Simulation summary

Calculations on ordered GaP0.2As0.8 [R3m] with PET-MAD-S 1.6 (machine-learned potential) yield a shear modulus (VRH average) of 41.98 GPa, an aggregate Young's modulus Y (VRH) of 103.8 GPa, a C11 of 129.3 GPa, a C12 of 37.75 GPa, a C13 of 29.54 GPa and a C33 of 137.9 GPa.
Calculations on ordered Cs2Sn0.5Ge0.5Cl6 [R-3m] with GGA-PBEsol yield a shear modulus (VRH average) of 6.09 GPa, an aggregate Young's modulus Y (VRH) of 15.43 GPa, a C11 of 20.00 GPa, a C12 of 7.13 GPa and a C13 of 6.20 GPa.
Calculations on fcc cobalt with SevenNet-0 (machine-learned potential) yield a shear modulus (VRH average) of 56.43 GPa, an aggregate Young's modulus Y (VRH) of 146.8 GPa, a C11 of 168.5 GPa, a C12 of 99.45 GPa, a C44 of 78.41 GPa and a ν (Hill average) of 0.300. Experiment gives Co (Fm-3m) a Young's modulus of 199.7 GPa (β (fcc), 298 K), a C11 of 225 GPa (298 K), a C12 of 160 GPa (298 K), a C44 of 92 GPa (298 K) and a Poisson's ratio of 0.337 (β (fcc), 298 K). Experiment gives Co (ε, hcp, P63/mmc) a shear modulus of 77.3 GPa.
Calculations on beta-Zr [Im-3m] with MEAM (force field) (remark: doubtful: the cell is unstable against strain in DFT) yield a shear modulus (VRH average) of 35.83 GPa, an aggregate Young's modulus Y (VRH) of 96.16 GPa, a ν (Hill average) of 0.342, a longitudinal sound velocity vl (polycrystalline) of 4.752 km/s, an aggregate shear-wave velocity VS of 2.330 km/s and an elastic Debye temperature θD of 274.1 K. As measured, it has a Debye temperature of 212 K (bcc, approximate value). As measured, Zr (P63/mmc) has a Poisson's ratio of 0.33 (298 K, crystal bar) and a longitudinal speed of sound of 4.77 km/s (ultrasonic). As measured, Zr (hcp, P63/mmc) has a Young's modulus of 96 GPa and a transverse speed of sound of 2.357 km/s (polycrystal, 97.6% purity, textured). As measured, Zr (hexagonal, P63/mmc) has a shear modulus of 33 GPa.
With PET-OMat-S (machine-learned potential), we obtain for In8NAs4Sb3 [P3m1] a shear modulus (VRH average) of 13.08 GPa, an aggregate Young's modulus Y (VRH) of 35.64 GPa, a C11 of 56.56 GPa, a C12 of 42.48 GPa, a C13 of 27.13 GPa and a C33 of 84.93 GPa.
With PET-OMAD-S (machine-learned potential), we obtain for Hf5CN4 [R-3m] a shear modulus (VRH average) of 163.3 GPa, an aggregate Young's modulus Y (VRH) of 404.6 GPa, a C11 of 464.4 GPa, a C12 of 137.7 GPa, a C13 of 173.7 GPa and a C33 of 424.3 GPa.
Calculations on Mg5Zn3Se8 [R3m] with MACE-MPA-0+D3(BJ) (machine-learned potential) yield a shear modulus (VRH average) of 43.53 GPa, an aggregate Young's modulus Y (VRH) of 109.2 GPa, a C11 of 131.3 GPa, a C12 of 45.37 GPa, a C13 of 45.37 GPa and a C33 of 130.8 GPa.
Calculations on anti-K2NiF4-type Ca4Sb2O (fixed Ca4Bi2O cell) with GGA-PBEsol yield a shear modulus (VRH average) of 32.83 GPa, an aggregate Young's modulus Y (VRH) of 79.37 GPa, a C11 of 96.95 GPa, a C12 of 20.65 GPa and a C13 of 23.79 GPa.
Calculations on CoPtNi2 [Pmmm] with SevenNet-0 (machine-learned potential) yield a shear modulus (VRH average) of 69.72 GPa, an aggregate Young's modulus Y (VRH) of 190.9 GPa, a ν (Hill average) of 0.369, a longitudinal sound velocity vl (polycrystalline) of 5.142 km/s, an aggregate shear-wave velocity VS of 2.343 km/s and an elastic Debye temperature θD of 342.1 K.
Calculations on SnSi5 [I-4m2] with DFT-LDA yield a shear modulus (VRH average) of 56.22 GPa, an aggregate Young's modulus Y (VRH) of 138.2 GPa, a C11 of 168.6 GPa, a C12 of 30.90 GPa and a C13 of 56.46 GPa.
With MACE-MPA-0 (machine-learned potential), we obtain for Fe3Ni3AsP2 [Pm] a shear modulus (VRH average) of 62.29 GPa and an aggregate Young's modulus Y (VRH) of 165.8 GPa.
With PET-OMat-S (machine-learned potential), we obtain for SnSi5C6 [P3m1] a shear modulus (VRH average) of 155.6 GPa, an aggregate Young's modulus Y (VRH) of 363.8 GPa, a C11 of 397.8 GPa, a C12 of 86.51 GPa, a C13 of 51.37 GPa and a C33 of 476.8 GPa.
With MACE-MPA-0 (machine-learned potential), we obtain for Ga2AsBi [P3m1] a shear modulus (VRH average) of 16.75 GPa, an aggregate Young's modulus Y (VRH) of 44.40 GPa, a C11 of 63.05 GPa, a C12 of 32.42 GPa, a C13 of 28.14 GPa and a C33 of 78.61 GPa.
Calculations on CdO [F-43m] with WC yield a shear modulus (VRH average) of 15.83 GPa, an aggregate Young's modulus Y (VRH) of 45.29 GPa, a C11 of 118.8 GPa, a C12 of 104.6 GPa and a C44 of 26.86 GPa.
With PET-OMat-S (machine-learned potential), we obtain for Ti2CoCu [P4mm] a shear modulus (VRH average) of 59.35 GPa, an aggregate Young's modulus Y (VRH) of 155.6 GPa, a C11 of 192.5 GPa, a C12 of 111.0 GPa, a C13 of 113.8 GPa and a C33 of 174.2 GPa.
With SevenNet-0 (machine-learned potential), we obtain for TiVMoN3 [P3m1] a shear modulus (VRH average) of 65.74 GPa, an aggregate Young's modulus Y (VRH) of 185.6 GPa, a C11 of 454.1 GPa, a C12 of 325.6 GPa, a C13 of 298.2 GPa and a C33 of 402.7 GPa.
With Stillinger-Weber (force field), we obtain for ordered Hg0.5Zn0.5S0.5Se0.5 [P3m1] a shear modulus (VRH average) of 27.24 GPa, an aggregate Young's modulus Y (VRH) of 72.17 GPa, a C11 of 109.7 GPa, a C12 of 52.36 GPa, a C13 of 46.51 GPa and a C33 of 108.4 GPa.
Calculations on magnesium tin nitride [P3m1] (fixed MgGeN2 cell) with GGA-PBEsol yield a shear modulus (VRH average) of 43.10 GPa, an aggregate Young's modulus Y (VRH) of 121.9 GPa, a C11 of 331.6 GPa, a C12 of 213.9 GPa and a C13 of 177.9 GPa.
With PET-MAD-S 1.6 (machine-learned potential), we obtain for ordered Ge0.5Si0.5O2 [Cmmm] a shear modulus (VRH average) of 180.3 GPa, an aggregate Young's modulus Y (VRH) of 441.7 GPa, a ν (Hill average) of 0.225, a longitudinal sound velocity vl (polycrystalline) of 9.752 km/s, an aggregate shear-wave velocity VS of 5.812 km/s and an elastic Debye temperature θD of 937.1 K.
With GGA-PBE, we obtain for Sc2InN3 [P-3m1] a shear modulus (VRH average) of 114.6 GPa, an aggregate Young's modulus Y (VRH) of 285.2 GPa, a C11 of 372.8 GPa, a C12 of 103.3 GPa and a C13 of 89.51 GPa.
With MACE-MPA-0 (machine-learned potential), we obtain for In2GaP2As [Imm2] a shear modulus (VRH average) of 29.40 GPa, an aggregate Young's modulus Y (VRH) of 76.89 GPa, a ν (Hill average) of 0.307, a Vickers hardness HV from an empirical formula of 4.440 GPa, a longitudinal sound velocity vl (polycrystalline) of 4.739 km/s and an aggregate shear-wave velocity VS of 2.499 km/s.
With MACE-MPA-0 (machine-learned potential), we obtain for Ga2SiO5 [Pnma] a shear modulus (VRH average) of 60.47 GPa, an aggregate Young's modulus Y (VRH) of 156.3 GPa, a ν (Hill average) of 0.292, a longitudinal sound velocity vl (polycrystalline) of 6.853 km/s, an aggregate shear-wave velocity VS of 3.712 km/s and an elastic Debye temperature θD of 543.1 K.
Calculations on Co6Ag [P-3m1] with PET-OMat-S (machine-learned potential) yield a shear modulus (VRH average) of 68.11 GPa, an aggregate Young's modulus Y (VRH) of 179.8 GPa, a C11 of 289.0 GPa, a C12 of 138.1 GPa, a C13 of 90.95 GPa and a C33 of 283.6 GPa.
With GGA-PBEsol, we obtain for rock-salt GeS [Fm-3m] a shear modulus (VRH average) of 54.26 GPa, an aggregate Young's modulus Y (VRH) of 130.5 GPa, a C11 of 203.0 GPa, a C12 of 8.21 GPa and a C44 of 35.90 GPa.
Calculations on Fe5CoSe6 [P-3m1] with PET-OMat-S (machine-learned potential) yield a shear modulus (VRH average) of 18.26 GPa, an aggregate Young's modulus Y (VRH) of 51.32 GPa, a C11 of 118.0 GPa, a C12 of 83.05 GPa, a C13 of 76.06 GPa and a C33 of 110.8 GPa.
Calculations on Fe2PtPd2Ni3 [Pmm2] with PET-OMat-S (machine-learned potential) yield a shear modulus (VRH average) of 82.40 GPa, an aggregate Young's modulus Y (VRH) of 200.7 GPa, a ν (Hill average) of 0.218, a longitudinal sound velocity vl (polycrystalline) of 4.526 km/s, an aggregate shear-wave velocity VS of 2.718 km/s and an elastic Debye temperature θD of 381.2 K.
Calculations on TlNa2 [P6/mmm] with PET-OMAD-S (machine-learned potential) yield a shear modulus (VRH average) of 7.64 GPa, an aggregate Young's modulus Y (VRH) of 19.87 GPa, a C11 of 31.54 GPa, a C12 of 11.94 GPa, a C13 of 5.71 GPa and a C33 of 39.18 GPa.
Calculations on wurtzite cadmium telluride [P6_3mc] with GGA-PBEsol yield a shear modulus (VRH average) of 14.13 GPa, an aggregate Young's modulus Y (VRH) of 38.09 GPa, a C11 of 61.65 GPa, a C12 of 34.44 GPa and a C13 of 27.93 GPa. As measured, CdTe (F-43m) has a shear modulus of 14.2 GPa. As measured, CdTe (cubic, F-43m) has a Young's modulus of 36.52 GPa.
Calculations on Ir3Co5 [Fmm2] with SevenNet-0 (machine-learned potential) yield a shear modulus (VRH average) of 52.08 GPa, an aggregate Young's modulus Y (VRH) of 145.7 GPa, a ν (Hill average) of 0.399, a longitudinal sound velocity vl (polycrystalline) of 4.573 km/s, an aggregate shear-wave velocity VS of 1.877 km/s and an elastic Debye temperature θD of 274.5 K.
With MACE-MPA-0 (machine-learned potential), we obtain for AuCu3As2 [P-4m2] a shear modulus (VRH average) of 13.90 GPa, an aggregate Young's modulus Y (VRH) of 39.92 GPa, a C11 of 111.3 GPa, a C12 of 100.4 GPa, a C13 of 94.55 GPa and a C33 of 135.3 GPa.
Calculations on InGa3N3As [P3m1] with PET-OMAD-S (machine-learned potential) yield a shear modulus (VRH average) of 47.59 GPa, an aggregate Young's modulus Y (VRH) of 125.8 GPa, a C11 of 172.7 GPa, a C12 of 96.44 GPa, a C13 of 72.30 GPa and a C33 of 235.4 GPa.
With PET-OMat-S (machine-learned potential), we obtain for PtCoNi2Si8 [P4mm] a shear modulus (VRH average) of 41.22 GPa, an aggregate Young's modulus Y (VRH) of 113.1 GPa, a C11 of 215.8 GPa, a C12 of 94.24 GPa, a C13 of 126.8 GPa and a C33 of 196.0 GPa.